Simulation summary

* SrB4O7 (space group Pmn2_1, #31): DFT (PBE) V/N 9 Å3/atom [experimental value: volume = 8.37 Å³/atom (diffraction)]
* UAs2 (space group P4/nmm, #129): DFT (PBEsol) V/N 20 Å3/atom [experimental value: volume = 21.15 Å³/atom (diffraction)]